Computed values

Q: What does DFT-HSE06 give for gallium niobate (GaNbO4) in I-4m2, tetragonal?
A: The calculated direct gap Eg,dir is 3.471 eV.

Q: What does DD-r²SCANH give for BeZnS2 in P-4m2 (+3% uniaxial strain along [001])?
A: The calculated direct gap Eg,dir is 4.812 eV.

Q: What does GLLB-SC give for SrMg2P2 in P-3m1, trigonal (uniaxially strained by +2.4% along [0001])?
A: The calculated direct gap Eg,dir is 3.693 eV.

Task: estimate the DD-r²SCANH+SOC result for Rb2SnBrI3 in Immm, orthorhombic (using the Cs2SnBrI3 cell parameters).
Answer: calculated direct gap Eg,dir 1.568 eV

Q: What does DD-PBE0 give for PbSiO4 in P-42_1m, tetragonal (using the SnSiO4 cell parameters)?
A: The calculated direct gap Eg,dir is 3.029 eV.

Q: What does DFT-HSE06 give for InAl3As2Sb2 in R3m, rhombohedral (biaxially strained by +3% in the (0001) plane, cell otherwise fixed)?
A: The calculated direct gap Eg,dir is 0.878 eV, the E_strained − E_unstrained is 21.28 meV/atom and the average in-plane stress (tensile positive) is 3.873 GPa.

Q: What does TASK give for B4P3Sb in Amm2 (-0.75% uniaxial strain along [001])?
A: The calculated direct gap Eg,dir is 0.741 eV.

Q: What does DFT-HSE06 give for MgZn3S2Te2 in R3m, rhombohedral (using the CdZn3S2Te2 cell parameters)?
A: The calculated direct gap Eg,dir is 1.393 eV.

Task: estimate the DFT-PBEsol result for YCuSe2 in C2/m, monoclinic.
Answer: calculated direct gap Eg,dir 1.032 eV

Q: What does DFT-HSE06 give for Ga2AlBAs4 in P3m1?
A: The calculated direct gap Eg,dir is 0.577 eV, the mh* (harmonic average over directions) is 0.194 m_0, the G_Hill is 51.88 GPa, the E_Hill is 128.4 GPa, the stiffness matrix element C11 is 149.4 GPa and the stiffness matrix element C12 is 46.64 GPa.

Q: What does DFT-r2SCAN give for KScS2 in P-3m1, trigonal?
A: The calculated direct gap Eg,dir is 2.657 eV.

Q: What does DFT-HSE06 give for K2PdO2 in Immm?
A: The calculated direct gap Eg,dir is 3.552 eV.

Task: estimate the DFT-r2SCAN result for In2Al5As6P in R3m.
Answer: calculated direct gap Eg,dir 1.523 eV

Q: What does DFT-HSE06 give for MgHgZn2O4 in Pmm2, orthorhombic?
A: The calculated direct gap Eg,dir is 1.510 eV.

Task: estimate the mBJ result for lanthanum yttrium oxide (LaYO3) in P-3m1, trigonal (pressure: 7.5 GPa).
Answer: calculated direct gap Eg,dir 5.148 eV

Experimentally, GaAl2N3 (alloy, P63mc) has a band gap of 4.87 eV (film, optical transmittance and reflectance).
Task: estimate the DFT-r2SCAN result for GaAl2N3 in I-4m2, tetragonal (+2.4% strain along [100], no Poisson relaxation).
Answer: calculated direct gap Eg,dir 3.508 eV